DFT results

- Al$_{2}$CuNi (space group P4/mmm, No. 123): DFT-PBEsol bulk modulus 152 GPa
- Heusler LiNi$_{2}$Sn: DFT-PBEsol bulk modulus 126 GPa
- dolomite C$_{2}$CaMgO$_{6}$: PET-OMAD-S (machine-learned potential) bulk modulus 93 GPa [experimental value: bulk modulus 94 GPa (single crystal, single-crystal X-ray compression)]
- AlH$_{3}$ (space group R$\bar{3}$c, No. 167), +1% (10$\bar{1}$0) biaxial strain: DFT-PBEsol bulk modulus 37 GPa [experimental value: unstrained AlH3 (R-3c): bulk modulus 40 GPa]
- 2H-CSi, at 6 GPa: PET-OMAD-S (machine-learned potential) bulk modulus 239 GPa [experimental value: CSi (β, F-43m) at ambient pressure: bulk modulus 220 GPa]
- LiGa2 (space group Fm-3m), on the lattice of AuGa2: DFT-PBEsol bulk modulus 24 GPa
- rocksalt CTi (space group Fm$\bar{3}$m, No. 225): PET-MAD-S 1.6 (machine-learned potential) bulk modulus 247 GPa [experimental value: bulk modulus 242 GPa (NaCl structure, from elastic constants)]
- trigonal Ge$_{2}$Sr: DFT-PBEsol bulk modulus 51 GPa
- NbRuSb half-Heusler: DFT-PBEsol bulk modulus 186 GPa
- hcp Lu, at 0.5 GPa: PET-OMAD-S (machine-learned potential) bulk modulus 49 GPa [experimental value: Lu (P63/mmc) at ambient pressure: bulk modulus 47.6 GPa (CRC handbook value)]
- B$_{6}$Lu$_{2}$Zr (space group R$\bar{3}$m, No. 166): DFT-PBEsol bulk modulus 208 GPa
- chalcopyrite Ga2PAs (space group I-42d): PET-OMAD-S (machine-learned potential) bulk modulus 71 GPa
- bcc V: DFT-PBEsol bulk modulus 198 GPa [experimental value: bulk modulus 161.9 GPa (bcc)]
- bcc Li: AM05 bulk modulus 13 GPa [experimental value: bulk modulus 11.8 GPa (298 K, isothermal)]
- V$_{3}$Zr (space group Fm$\bar{3}$m, No. 225): SevenNet-0 (machine-learned potential) bulk modulus 135 GPa
- HfCu2In (space group Fm-3m): DFT-PBEsol bulk modulus 141 GPa
- rutile GeO$_{2}$, -1.2% (001) biaxial strain: DFT-PBEsol bulk modulus 253 GPa [experimental value: unstrained GeO2 (argutite, P42/mnm): bulk modulus 258 GPa (isothermal)]
- GaIn$_{2}$N$_{3}$ (space group P$\bar{3}$m1, No. 164): PET-OMAD-S (machine-learned potential) bulk modulus 181 GPa
- B1 BaTe, under uniaxial strain of +1.5% in the [110] direction: DFT-PBEsol bulk modulus 31 GPa [experimental value: unstrained BaTe (Fm-3m): bulk modulus 29.4 GPa]
- Cu$_{2}$PtRh (space group P4mm, No. 99): DFT-PBEsol bulk modulus 221 GPa
- AsB$_{2}$Sb (space group P$\bar{4}$m2, No. 115), +1.2% (001) biaxial strain: DFT-PBEsol bulk modulus 111 GPa
- LiH (space group Fm-3m): DFT-PBEsol bulk modulus 38 GPa [experimental value: bulk modulus 32 GPa (polycrystal, 298 K, 7Li isotope, Voigt average of single-crystal constants, ultrasound)]
- Mo$_{2}$Ta (space group P$\bar{3}$m1, No. 164): EAM (force field) bulk modulus 245 GPa
- ordered ZnTe$_{0.75}$Se$_{0.25}$ (space group P$\bar{4}$3m, No. 215): Stillinger-Weber (force field) bulk modulus 64 GPa